Benchmark for Bi2PdO4 (I4cm)

### Volume
| source | value | notes |
|---|---|---|
| r2SCAN | 16.52 Å³/atom | calculated |
| experiment | 15.69 Å³/atom | diffraction |